Computed values

Formula & Space group & System & Theory & Average volume per atom [A^3/atom] & measured \\
\hline
NaInSn$_2$ & P2$_1$2$_1$2$_1$, #19 & - & DFT-r2SCAN & 30.0 & - \\
VPO$_4$·H$_2$O & C2/c, #15 & - & r²SCAN+U & 9.7 & - \\
Cu2CdSiSe4 & Pmn21 & - & DFT-HSE06 & 22.8 & - \\
TiTaTe4 & P2/m & - & r²SCAN+rVV10 & 27.4 & - \\
TiRhAl & Pnma, #62 & ISPIN = 1 & DFT-r2SCAN & 14.6 & - \\
Na$_5$NiO$_2$S & P4/mmm, #123 & - & DFT-r2SCAN & 18.4 & volume 18.99 Å³/atom (diffraction) \\
Mg$_2$NCl & R3m, #160 & - & DFT-r2SCAN & 14.3 & - \\
Li8GdCu & P4/mmm & - & DFT-r2SCAN & 20.7 & - \\